Computed values

Crystal  Symmetry  System  expt.  Theory  Remark  Ionisation energy [eV]
Pt$_4$SeS$_3$Te$_4$  -  2D form  -  PBE  doubtful  6.1
tetragonal PbO  -  2D form, 2 layers  -  rev-vdW-DF2  -  4.5
cristobalite-type GeO$_2$  No. 92  (100) slab, 7.5 Å film  -  PBEsol+D3(BJ)  -  7.5
rock-salt PbTe  No. 225  (110) slab, 18.2 Å film  PbTe (Fm-3m): ionisation energy 4.9 eV (photoemission threshold)  HSE06@PBE  -  4.9
AgHF2  R-3m  (11-20) surface, 7.4 Å film  -  HSE03  -  7.2
MgCd3O4  Cm  (010) surface, 8.9 Å film  -  LDA  -  6.1
In6TeSSe4  Cm, No. 8  2D sheet, 1-layer  -  LDA  doubtful  5.9
CaMg2Bi2  P-3m1  (0001) surface, 15.2 Å film  -  HSE06@PBE  -  4.0
HgCd2ZnO4  P3m1  (11-20) surface, 3.5 Å film  -  vdW-DF2  -  5.5
Ga$_5$AlSe$_3$S$_3$  -  2D form  -  PBE+D3  doubtful  5.5
beta-Sn$_3$N$_4$  -  (10-10) slab, 7.6 Å film  Sn3N4 (Fd-3m): ionisation energy 5.9 eV (film)  HSE06  -  6.4
SnSiO$_4$  No. 65  (010) slab, 9.8 Å film  -  PBE  -  7.0